{"formula": "Ag2CrF8Ga", "sg": "No. 65", "xc": "r²SCAN+U", "volume [Å³ per atom]": 14.1}
{"formula": "Y2Pt5Cu2Zn", "sg": "P4/mbm", "xc": "r2SCAN meta-GGA", "calculated band gap [eV]": 0.00}
{"formula": "InCr5Se8", "sg": "Cm", "xc": "r²SCAN shifted to the HSE06 gap", "refractive index at long wavelengths": 3.54, "electronic permittivity": 12.5, "refractive index at 589 nm": 3.55, "birefringence at long wavelengths": 0.232, "birefringence at 589 nm": 0.901, "onset of direct absorption at 1 per μm [eV]": 1.15}
{"formula": "WPd12", "sg": "Im-3", "xc": "r2SCAN meta-GGA", "plasma frequency [eV]": 2.13, "rms Fermi velocity [×10⁵ m/s]": 1.95, "resistivity times mean free path [×10⁻¹⁶ Ω m²]": 25.5}
{"formula": "Ba2BrF2I", "sg": "No. 99", "xc": "r²SCAN+rVV10", "nearest neighbours (Ba–F) [Å]": 2.64, "nearest neighbours (Ba–Br) [Å]": 3.42, "nearest neighbours (Ba–I) [Å]": 3.55}
{"formula": "La2O18Te6W", "sg": "No. 158", "xc": "HSE06 hybrid DFT", "calculated band gap [eV]": 3.75}
{"formula": "K2MoCl4F2", "sg": "P-1", "xc": "r²SCAN+U", "electron effective mass [electron masses]": 7.00}
{"formula": "CrIrP", "sg": "No. 62", "xc": "r2SCAN meta-GGA", "sizes of spin moments (with spin-orbit coupling, Cr) [μB]": 3.14}
{"formula": "Fe5Co3", "sg": "Im-3m", "xc": "r2SCAN meta-GGA", "states at the Fermi level [per eV per atom]": 0.24}
{"formula": "La5SeS4", "sg": "Immm", "xc": "r²SCAN+rVV10", "states at the Fermi level [per eV per atom]": 0.58}
{"formula": "IrSb3S6", "sg": "P21/m", "xc": "r²SCAN+rVV10", "gap slope with pressure [meV/GPa]": -77.1, "calculated gap slope with log volume [eV]": 2.54, "calculated least direct gap slope with log volume [eV]": -0.01, "hydrostatic bulk modulus [GPa]": 32.9}
{"formula": "Er2Rb2S6Zr", "sg": "No. 12", "xc": "r²SCAN+rVV10 shifted to the HSE06 gap", "refractive index at 589 nm (perpendicular to the ab plane)": 2.22, "refractive index at 589 nm (along a)": 2.44, "refractive index at 589 nm (along b)": 2.45}
{"formula": "Li2NaNpS4", "sg": "No. 119", "xc": "r2SCAN meta-GGA", "electron density of states mass [m_e]": 5.8, "effective density of conduction states at 300 K [per cm³]": 3.5e+20, "distance to the next conduction band of its spin [eV]": 0.02, "hole mass [m_e]": 3.4, "hole density of states mass [m_e]": 4.3, "effective density of valence states at 300 K [per cm³]": 2.2e+20}
{"formula": "CaN2 (calcium diazenide)", "sg": "No. 139", "measured": "bulk modulus = 89 GPa (298 K, synchrotron powder XRD in a diamond-anvil cell)", "xc": "r2SCAN meta-GGA", "log moment slope with log volume": 0.72, "hydrostatic bulk modulus [GPa]": 82.1}
{"formula": "CuMgO4Pd", "sg": "No. 74", "xc": "r²SCAN+U", "mean Bader charge (Cu) [e]": 1.22, "mean Bader charge (Mg) [e]": 1.75, "mean Bader charge (Pd) [e]": 1.51, "mean Bader charge (O) [e]": -1.12}
{"formula": "HfZr3O", "sg": "Pm-3m", "xc": "r2SCAN meta-GGA", "mean Bader basin volume (Hf) [Å³]": 25.7, "mean Bader basin volume (Zr) [Å³]": 19.1, "mean Bader basin volume (O) [Å³]": 10.3}